BaSi2 [P6/mmm], at 2 GPa
functional: DFT (PBE)
remark: without LO-TO splitting
highest zone-center phonon frequency: 433 cm-1
observed: BaSi2 (orthorhombic, Pnma): highest zone-centre phonon = 486 cm⁻¹ (film, Raman microscopy)

CoFe7 [Pmmm]
functional: PET-OMat-S (machine-learned potential)
remark: without LO-TO splitting
highest zone-center phonon frequency: 256 cm-1

GeSi3 [Imm2], +1.5% biaxial strain in the (010) plane, other dimensions held
functional: GFN1-xTB (tight binding)
remark: without LO-TO splitting
highest zone-center phonon frequency: 413 cm-1
observed: Si0.75Ge0.25 (diamond-type random alloy, Fd-3m): highest zone-centre phonon = 502 cm⁻¹ (film, 300 K, Raman scattering)

rock-salt cesium chloride [Fm-3m]
functional: PBE+D3
remark: doubtful; without LO-TO splitting
highest zone-center phonon frequency: 105 cm-1
observed: CsCl (Pm-3m): highest zone-centre phonon = 101 cm⁻¹ (film, far-infrared transmission)

AsGa4P2Sb [R3m]
functional: GFN1-xTB (tight binding)
remark: without LO-TO splitting
highest zone-center phonon frequency: 329 cm-1

Al2Ga2N3Sb [Pm]
functional: PET-OMat-S (machine-learned potential)
remark: without LO-TO splitting
highest zone-center phonon frequency: 742 cm-1

HfO6Pb2Zr [P4mm]
functional: SevenNet-l3i5+D3(BJ) (machine-learned potential)
remark: without LO-TO splitting
highest zone-center phonon frequency: 772 cm-1

2H delafossite copper aluminum oxide
functional: DFT (PBEsol)
remark: without LO-TO splitting
highest zone-center phonon frequency: 834 cm-1
observed: CuAlO2 (rhombohedral delafossite, R-3m): highest zone-centre phonon = 767.2 cm⁻¹ (Raman spectroscopy)

PbSe, sheet
functional: DFT (PBEsol)
remark: without LO-TO splitting
highest zone-center phonon frequency: 171 cm-1

Al2O3 (alumina) [R3m], -3% biaxial strain parallel to (0001), zero out-of-plane strain
functional: PET-OMAD-S (machine-learned potential)
remark: without LO-TO splitting
highest zone-center phonon frequency: 994 cm-1
observed: unstrained Al2O3 (corundum, R-3c): highest zone-centre phonon = 751 cm⁻¹ (ceramic, Raman backscattering)

Cu2InAlO4 [P-3m1]
functional: DFT (PBE)
remark: without LO-TO splitting
highest zone-center phonon frequency: 719 cm-1

BaBiHfP [R3m]
functional: PET-MAD-S 1.6 (machine-learned potential)
remark: without LO-TO splitting
highest zone-center phonon frequency: 246 cm-1